Simulation summary

orthorhombic InS in Pnnm by PBEsol → calculated band gap 0.85 eV; vs observed: band gap = 2.07 eV (β, orthorhombic, indirect)
rhombohedral LaScB2O6 in R-3, -0.75% uniaxial strain along [11-20] by PBE0 → calculated band gap 7.50 eV
HfZrSe4 in I-4m2, +1.5% uniaxial strain along [001] by HSEsol (remark: doubtful: the step to a band edge, which was taken from another method's bands, may not hold here) → calculated band gap 0.44 eV
trigonal ordered ReS0.5Se1.5 in P-3m1 by HSE06 → calculated band gap 0.00 eV
InAlN2 in P3m1 by GW (G0W0 from PBE) → calculated band gap 1.79 eV; vs observed: Al0.5In0.5N (alloy, wurtzite, P63mc): optical gap = 2.56 eV (film, sputtered on sapphire, degenerate n-type 10^20-10^21 cm-3, Burstein-Moss shifted)
PbO, two-dimensional crystal by HSE06 → calculated band gap 3.36 eV
Mn4Zn3Pd in Im-3m by LDA → calculated band gap 0.00 eV
CdF2, two-dimensional crystal, +3.2% uniaxial strain along a shortest lattice vector, other dimensions held by HSEsol → calculated band gap 5.74 eV
rhombohedral LiHF2 in R-3m by GW (G0W0 from PBE) → calculated band gap 12.69 eV
orthorhombic ScPb2NbO6 in Pmm2, +1.5% uniaxial strain along [010] by PBE → calculated band gap 2.21 eV; vs observed: unstrained ScPb2NbO6 (alloy, Pm-3m): band gap = 3.2 eV (optical absorption edge)
tetragonal ScTaO4 in P-4m2 by HSE06 → calculated band gap 4.15 eV
tetragonal NaAuRe2O8 in I-4 by PBEsol → calculated band gap 1.24 eV